MoBr3 (Pmmn) / rVV10 (remark: in its own antiferromagnetic order) / net magnetic moment μ: 0.00 μB/atom
NaBrO3 (P213) / PBE0 / C33: 51.6 GPa / C44: 16.2 GPa / C66: 16.2 GPa [experiment: C44 15 GPa (cubic, single crystal, 298 K)]
diopside (CaMgSi2O6) (C2/c) / r2SCAN+D4 / C33: 285 GPa / C44: 84.4 GPa / C66: 80.0 GPa
ZrB12 (Fm-3m) / PBE+D3 / E_form: -0.24 eV per atom
CsYHgSe3 (Cmcm) / r2SCAN meta-GGA / calculated direct band gap: 1.83 eV [experiment: band gap 2.54 eV (single crystal, (001) face, single-crystal optical absorption)]
C15 LaRu2 (Fd-3m) / rVV10 / E_form: -0.11 eV per atom
Sr2(VO)3(SeO3)5 (Pnma) / r2SCAN+rVV10 / calculated direct band gap: 1.84 eV
t-Na3PS4 / DFT-LDA (remark: the highest of several in any direction) / LO phonon frequency at Γ: 556 cm⁻¹
defect chalcopyrite HgGa2S4 (I-4) / HSE06+D3 / average volume per atom: 21.8 Å³ per atom [experiment: volume 22.21 Å³/atom (diffraction)]
CeSn3 (Pm-3m) / DFT (PBEsol) / average volume per atom: 25.0 Å³ per atom [experiment: volume 26.14 Å³/atom (diffraction)]
cotunnite-type PbBr2 (Pnma), r2SCAN+rVV10 optimized structure / DD-r2SCANH with spin-orbit coupling / calculated direct band gap: 4.05 eV [experiment: band gap 4.23 eV (from exciton spectrum)]
stolzite (PbWO4) / r2SCAN meta-GGA / electronic dielectric constant: 4.57 [experiment: electronic permittivity 4.3 (single crystal, in the basal plane, 293 K, infrared reflectivity oscillator fit)]
GaBr3 (P21/c) / DFT (PBE) / lattice parameter a: 9.582 Å / lattice parameter b: 6.461 Å / unit-cell edge length c: 12.039 Å / angle β between lattice vectors a and c: 108.47 degrees
orthorhombic perovskite SrZrO3 (Pnma) / revTPSS / average volume per atom: 14.0 Å³ per atom [experiment: volume 13.79 Å³/atom (diffraction)]
body-centered cubic Na / HSEsol / lattice parameter a: 4.201 Å [experiment: a = 4.22 Å (bcc)]
skutterudite CeFe4P12 / HSEsol / C33: 397 GPa / C44: 147 GPa / C66: 147 GPa
brownmillerite-type Sr2Co2O5 (Ima2) / HSE06 hybrid DFT / bulk modulus: 104 GPa
LiCa3OsO6 (R-3c) / vdW-DF-cx / Os spin moment: 1.18 Bohr magnetons [experiment: ordered moment 2.2 μB (for Os, neutron powder diffraction)]
Cs2TeI6 (Fm-3m) / DFT-LDA / E_form: -0.83 eV per atom
rock salt BaO (Fm-3m) / SCAN / isotropic shear modulus: 37.9 GPa / E (polycrystalline average): 97.6 GPa / effective isotropic Poisson ratio: 0.288 / C11: 133 GPa / C12: 48.5 GPa / C13: 48.5 GPa [experiment: shear modulus 36.79 GPa (rock salt, 296 K, adiabatic, Hill average of single-crystal constants, ultrasonic pulse), Poisson's ratio 0.297 (isotropic average of measured elastic constants), C11 122 GPa (cubic, single crystal, 298 K), C12 50 GPa]
mullite-type BiMn2O5 / DFT (PBEsol) / average volume per atom: 11.3 Å³ per atom [experiment: volume 11.59 Å³/atom (diffraction)]
skutterudite PrRu4P12 / revTPSS / lattice parameter a: 8.039 Å [experiment: a = 8.042 Å (filled skutterudite)]
zinc blende HgSe / revPBE / average volume per atom: 31.7 Å³ per atom [experiment: volume 28.15 Å³/atom (diffraction)]
EuTiO3 (Pm-3m) / revPBE / calculated bandgap: 0.00 eV
rock salt SrO / vdW-DF3-opt2 / C33: 186 GPa / C44: 53.9 GPa / C66: 53.9 GPa [experiment: C44 59 GPa (cubic, single crystal, 300 K)]
FeOCl (Pmmn) / r2SCANh / calculated direct band gap: 2.79 eV
Cr2(SO4)3 (R-3) / LAK / Cr spin moment: 2.44 Bohr magnetons
Bi6Cu3S10I (Pnma) / rev-vdW-DF2 / lattice parameter a: 17.495 Å / lattice parameter b: 4.000 Å / unit-cell edge length c: 27.335 Å [experiment: a = 17.476, b = 4.008, c = 27.391 Å (296 K, diffraction, on the paper's own axes)]
jadarite NaLiHSiB3O8 / rev-vdW-DF2 / lattice parameter a: 6.755 Å / lattice parameter b: 13.877 Å / unit-cell edge length c: 7.683 Å / angle β between lattice vectors a and c: 124.11 degrees
AgAuTe4 (P2/c) / DFT-LDA / bulk modulus: 41 GPa [experiment: bulk modulus 41.1 GPa (low-pressure monoclinic P2/c, single crystal, 300 K, high-pressure XRD)]
nantokite (CuCl) / revTPSS (remark: without LO-TO splitting) / maximum zone-center phonon frequency (no LO-TO splitting): 145 cm⁻¹ [experiment: highest zone-centre phonon 173 cm⁻¹ (single crystal, 80 K, Raman)]
MnP-type CoP / MS2 / lattice parameter a: 5.024 Å / lattice parameter b: 3.268 Å / unit-cell edge length c: 5.511 Å [experiment: a = 5.08, b = 3.28, c = 5.59 Å (powder X-ray diffraction, on the paper's own axes)]